Simulation summary

| formula | space group | theory | volume [Å³ per atom] | lab value |
|---|---|---|---|---|
| AcUZrO₆ | No. 163 | r²SCAN+U | 16.3 | - |
| Ba2Sr3InAl5 | P-6m2 | DFT (r2SCAN) | 31.0 | - |
| Ni₂Cu₃Au₂ | No. 12 | DFT (r2SCAN) | 12.9 | - |
| CaPd2Sn2 | C2/m | DFT (r2SCAN) | 22.9 | - |
| Au2AgSb | P4/mmm | DFT (r2SCAN) | 19.6 | - |
| Ag₇Au₃Ga | No. 156 | DFT (r2SCAN) | 18.1 | - |
| Ba6Sn7S20 | C2/c | r²SCAN+rVV10 | 27.4 | volume 27.28 Å³/atom (293 K, diffraction) |
| Co5In | Cmmm | DFT (r2SCAN) | 12.6 | - |
| Sr2NpVO6 | P21/c | DFT (r2SCAN) | 13.5 | - |
| RaGdAgSe₃ | No. 63 | r²SCAN+rVV10 | 27.9 | - |
| C₂₀H₁₅NO₃ | No. 2 | r²SCAN+rVV10 | 9.4 | - |
| Zr2MoAl | P4/mmm | DFT (r2SCAN) | 19.1 | - |
| TaW | No. 74 | DFT (r2SCAN) | 16.8 | - |
| Hf3InCN | P-3m1 | DFT (r2SCAN) | 15.4 | - |
| EuDy₂S₄ | No. 62 | DFT (r2SCAN) | 24.0 | - |
| Hf₄AuGeN₂ | No. 187 | DFT (r2SCAN) | 15.5 | - |